| Formula | Space group | Functional | Elastic constant C33 [GPa] | Elastic constant C44 [GPa] | Elastic constant C66 [GPa] | observed |
|---|---|---|---|---|---|---|
| Nb2AlC MAX phase | P6_3/mmc | MS2 | 310 | 150 | 116 | - |
| paraelectric antimony sulfide iodide | Pnma | SCAN | 25.3 | 15.9 | 12.7 | - |
| silicon-I | - | BEEF-vdW | 157 | 77.8 | 77.8 | C33 = 165.7 GPa (single crystal, literature standard; sample axes, axes 1 and 2 not cube axes), C44 = 80 GPa (single crystal, 300 K) |
| triiron silicide (Fe3Si) | Fm-3m | DFT (PBEsol) | 303 | 162 | 162 | C44 = 135 GPa (single crystal, 293 K, ultrasonic) |
| kosmochlor (NaCrSi2O6) | - | r²SCAN+D4 | 308 | 75.9 | 105 | - |
| hexagonal hafnium diboride | - | BLYP | 404 | 223 | 237 | - |
| cubic spinel zinc gallate | - | rVV10 | 230 | 105 | 105 | - |
| ferric oxychloride (FeOCl) | Pmmn | r²SCAN+U+rVV10 | 33.7 | 13.3 | 58.2 | - |
| Ca3Al2Si3O12 garnet | - | HSEsol | 334 | 106 | 106 | C44 = 104.6 GPa (grossular, garnet, single crystal, 298 K, 99 mol% grossular) |
| B1 rubidium iodide | - | rev-vdW-DF2 | 31.0 | 2.7 | 2.7 | C44 = 2.9 GPa (rock-salt, single crystal, 300 K) |
| AlB2-type zirconium diboride | - | LAK | 446 | 258 | 265 | C33 = 436 GPa (single crystal, 300 K, rectangular parallelepiped resonance), C44 = 247.5 GPa (single crystal, 300 K), C66 = 255.4 GPa (single crystal, 300 K, rectangular parallelepiped resonance) |
| α-arsenic tritelluride | C2/m | r2SCAN meta-GGA | 32.0 | 26.6 | 5.7 | - |
| matlockite-type strontium chlorofluoride | P4/nmm | r²SCAN0 | 76.5 | 30.6 | 32.6 | C33 = 76.8 GPa (ultrasonic and Brillouin scattering), C44 = 28.7 GPa (ultrasonic and Brillouin scattering), C66 = 31.5 GPa (ultrasonic and Brillouin scattering) |
| La3S4 | I-43d | r²SCAN+D4 | 119 | 30.8 | 30.8 | - |
| titanium aluminum carbide 312 (Ti3AlC2) | P6_3/mmc | revPBE | 286 | 115 | 136 | - |
| zincblende indium(III) antimonide | F-43m | HSE06 hybrid DFT | 65.1 | 30.7 | 30.7 | C44 = 30.27 GPa |